First-principles data

Compound, Symmetry, System, Method, Electron affinity χ [eV], lab value
zinc silicon nitride (ZnSiN₂), No. 156, "(11-20) facet, 7.6 Å thin film", r²SCAN, 3.9, -
zinc-blende Si₀.₅Ge₀.₅ (110) surface, -, 3.9 Å layer with hydrogen surface passivation, optB88-vdW, 2.9, -
Al₃AsSb₂ (11-20) surface, No. 156, 4.2 Å thin film, GGA-PBEsol, 3.8, -
karrooite (magnesium dititanate), -, "(001) facet, 10.1 Å thin film", RPBE, 3.5, -
silicon(IV) oxide (SiO₂), No. 33, "(100) facet, 10.2 Å thin film", r²SCAN, 4.3, SiO2 (phase not stated): electron affinity = 0.9 eV
GeSiO4, Pmn21, "(100) surface, 4.2 Å film", GGA-PBEsol, 6.8, -
monoclinic AlGaO₃ (100) surface, -, 11.5 Å thin film, DFT-LDA, 3.8, -
ordered Ga₀.₇₅Al₀.₂₅N (11-20) surface, No. 156, 6.4 Å thin film, GGA-PBE, 3.9, -
germanium(II) selenide (GeSe), -, freestanding sheet, HSE06@PBE, 3.2, -
CrVCl₆, -, freestanding sheet, r²SCAN, 6.0, -
zinc-blende AlAs, F-43m, "(110) surface, 10.0 Å film", GGA-PBEsol, 4.7, "AlAs (zincblende, F-43m): electron affinity = 3.5 eV (298 K)"
ditantalum pentoxide (Ta₂O₅), No. 65, "(010) facet, 19.7 Å thin film", GGA-PBEsol, 4.8, Ta2O5 (phase not stated): electron affinity = 3.3 eV
1T-hafnium(IV) selenide, -, "freestanding sheet, 1 ML", PBE0@PBE, 4.3, -
Ge₃Si₂C (11-20) surface, No. 156, 7.4 Å thin film, PBE+D3(BJ), 4.5, -
HfSSe, No. 10, "freestanding sheet, thickness of 3 layers", GGA-PBEsol, 5.3, -
magnesium metasilicate (MgSiO₃), No. 12, "(100) facet, 20.7 Å thin film", GGA-PBE, 3.2, -
rock-salt PbTe, Fm-3m, "(001) surface, 9.7 Å film", GGA-PBEsol, 3.8, PbTe (Fm-3m): electron affinity = 4.6 eV (photoemission)
Bi₂Te₂Se, No. 166, "freestanding sheet, thickness of 3 layers", PBE+D4, 4.6, -
lead(II) oxalate (PbC₂O₄), No. 2, "freestanding sheet, thickness of 2 layers", rev-vdW-DF2, 3.0, -
β-trisilicon tetranitride (0001) surface, No. 176, 4.4 Å thin film, LAK, 4.3, Si3N4 (amorphous): electron affinity = 2.1 eV
chalcopyrite-type zinc tin antimonide (110) surface, -, 8.9 Å thin film, r²SCAN, 4.5, -
Zn₂BaAs₂ (010) surface, No. 62, 8.4 Å thin film, HSE, 2.5, -
gamma-indium(II) selenide, -, "freestanding sheet, 1 ML", HSE, 4.0, "InSe (layered, R3m): electron affinity = 4.45 eV (few layers)"
ordered GaP₀.₄As₀.₆ (11-20) surface, No. 160, 3.9 Å thin film, GGA-PBEsol, 3.8, -